Computed values

Experimentally, MoN (phase not stated) has a formation enthalpy of -70 kJ/mol. When δ3-MoN is calculated with vdW-DF3-opt2, the ΔHf is -0.63 eV/atom. As measured, Cu12Sb4S13 (I-43m) has a = 10.34 Å (tetrahedrite). We ran DFT (r2SCAN) on Cu12Sb4S13 (I-43m) and found that its a is 10.301 Å. Measurements on CuCrO2 (R-3m) find a formation enthalpy of -670.8 kJ/mol (delafossite 3R, powder, 298 K, third-law analysis of literature emf data with measured heat capacity). We ran SCAN on delafossite CuCrO₂ and found that its ΔHf is -1.82 eV/atom. Experiment gives CuI (F-43m) a refractive index of 2.346 (marshite, at 589 nm, natural crystal). When zinc-blende CuI is calculated with revPBE+D3 (remark: of the electrons alone, at long wavelengths), the n is 2.52 and the n_max − n_min is 0.000. In the lab, CoP3 (Im-3) shows a formation enthalpy of -204.7 kJ/mol (298 K, relative to white phosphorus). When cubic CoP₃ (No. 204) is calculated with DFT (r2SCAN), the ΔHf is -0.50 eV/atom. Measurements on Ag (Fm-3m) find a longitudinal speed of sound of 3600 m/s, or 3.6 km/s (typical value), a transverse speed of sound of 1.61 km/s (isotropic) and a Debye temperature of 215 K (representative value). When Ag is calculated with AM05, the P-wave velocity is 3.90 km s⁻¹, the transverse sound velocity vt is 1.82 km s⁻¹ and the Debye temperature (ΘD) is 235 K. In experiments on V3Ir (Pm-3n), the volume is 13.70 Å³/atom (diffraction). We ran LAK on A15 V₃Ir and found that its volume per atom is 13.8 Å^3/atom. As measured, CuZn (Pm-3m) has a shear modulus of 36.9 GPa (298 K, Hill average of single-crystal elastic constants, ultrasonic), a Poisson's ratio of 0.356 (298 K, adiabatic, Hill average of single-crystal elastic constants, ultrasonic), a C11 of 129.1 GPa (bcc, single crystal, ordered) and a C12 of 109.1 GPa (beta-brass, single crystal, 298 K, ultrasonic pulsing). As measured, CuZn (bcc) has a Young's modulus of 98.067 GPa (polycrystal). We ran vdW-DF-cx on β-brass (CuZn) (Pm-3m) and found that its aggregate shear modulus is 35.1 GPa, its isotropic Young's modulus is 96.7 GPa, its isotropic transverse contraction ratio is 0.378, its elastic constant C11 is 139 GPa, its elastic constant C12 is 128 GPa and its elastic constant C13 is 128 GPa. We ran revPBE+D3 on Mg48Si34O85(OH)62 (Pm) and found that its volume per atom is 10.0 Å^3/atom. When Nb₂AlC MAX phase is calculated with optB86b-vdW, the volume per atom is 14.5 Å^3/atom. We ran revPBE on orthorhombic K₃SbS₄ (remark: the highest polar mode's) and found that its long-wavelength transverse optical (TO) phonon frequency is 354 cm-1. When SbI3 (R-3) is measured, the band gap is 2.3 eV. We ran r2SCAN0 on rhombohedral SbI₃ (No. 148) and found that its calculated Eg^dir is 3.87 eV.